| formula | symmetry | system | lab value | method | remark | magnetization M [μ_B/atom] |
|---|---|---|---|---|---|---|
| Fe7Co | Cmmm | - | - | DFT-LDA | - | 2.2 |
| tetragonal Ba2O6OsTa | P4/mmm, No. 123 | - | - | rSCAN | doubtful | 0.1 |
| orthorhombic Fe6Si6Ta | Cmmm, No. 65 | - | - | TPSS | doubtful | 0.0 |
| tetragonal CrCuTe2 | P-4m2, No. 115 | +2% strain applied along the [100] axis | - | DFT (PBEsol) | - | 0.8 |
| hexagonal CrGe3Y | P6_3/mmc, No. 194 | ferromagnetic configuration | - | optB88-vdW | - | 0.3 |
| trigonal F18Fe6LiNa2 | P321, No. 150 | - | - | DFT (r2SCAN) | - | 0.1 |
| tetragonal Mn2NdSi2 | I4/mmm, No. 139 | +1% strain applied along the [001] axis | unstrained Mn2NdSi2 (ThCr2Si2 type, I4/mmm): saturation moment per atom 1.03 μB (powder, 4.2 K, at 20 kOe, Faraday method) | DFT (r2SCAN) | - | 1.5 |
| tetragonal Mn2Sb | P4/nmm, No. 129 | - | saturation moment per atom 0.624 μB | DFT (PBEsol) | not the ground state | 1.7 |
| tetragonal Co3Cu2Ni3 | P-4m2, No. 115 | - | - | DFT (r2SCAN) | - | 0.9 |
| rutile O2V | - | - | - | WC | - | 0.3 |
| trigonal CdMnSe2 | P-3m1, No. 164 | - | - | DFT (PBE) | not the ground state | 1.2 |
| rhombohedral CrGaO3 | R32, No. 155 | +1.5% equibiaxial strain in (0001) | - | DFT (PBEsol) | - | 0.0 |
| orthorhombic F3FeNa | Cmcm, No. 63 | ferromagnetic configuration | - | DFT (PBE) | - | 0.8 |
| tetragonal ClMn2N | P-4m2, No. 115 | - | - | DFT (PBE) | - | 1.3 |
| ScRuFe2O6 | R3 | - | - | WC | - | 0.1 |
| orthorhombic Fe4In2O9 | Pbam, No. 55 | - | - | PBE+U | - | 0.0 |
| monoclinic MgMnO2 | C2/m, No. 12 | at the lattice parameters of CdMnO2 | - | DFT (PBE) | - | 0.0 |
| trigonal NiPd | P-3m1, No. 164 | -3% equibiaxial strain in (0001) | - | DFT (r2SCAN) | - | 0.5 |
| rhombohedral Al2B6Mn | R-3m, No. 166 | - | - | DFT (r2SCAN) | - | 0.4 |
| MnFe2Si | Fm-3m | -1.2% uniaxial strain along [111] | unstrained MnFe2Si (Fm-3m): saturation moment per atom 0.4625 μB (2 K, spontaneous magnetization) | DFT (PBEsol) | - | 0.8 |
| VF2Cl | P4/mmm | - | - | PBE+U | - | 0.5 |
| L12 GeNi3 | Pm-3m, No. 221 | at the lattice parameters of Ni3Mn | - | DFT-LDA | - | 0.0 |
| cubic Mn4Ni3Pd | Im-3m, No. 229 | ε_biax = +3% in the (111) plane, all other strains zero | - | DFT-LDA | - | 0.0 |
| AlCoPtNi | Pmmm | - | - | MS2 | - | 0.5 |
| orthorhombic B2FeNi | Amm2, No. 38 | -2% strain applied along the [010] axis | - | AM05 | - | 0.2 |
| monoclinic Al7Bi4FeO18 | P2, No. 3 | - | - | DFT (r2SCAN) | - | 0.2 |
| Cr2Pt2SnSb | R3m | - | - | DFT (PBEsol) | not the ground state | 1.0 |
| Heusler GeMnRh2 | - | - | saturation moment per atom 1.16 μB (L2_1 Heusler) | DFT (PBEsol) | - | 1.2 |
| NbW3CrN5 | P3m1 | - | - | DFT (PBE) | - | 0.1 |
| monoclinic FeKSe2 | C2/c, No. 15 | +1% equibiaxial strain in (001) | - | DFT (PBEsol) | - | 0.0 |
| orthorhombic Co4Fe3Pd4Pt | Pmm2, No. 25 | at the lattice parameters of Fe3Co4PtNi4 | - | DFT (PBEsol) | - | 1.4 |
| monoclinic F8SbV | C2/m, No. 12 | at the lattice parameters of SbTaF8 | - | PBE+D3(BJ) | - | 0.1 |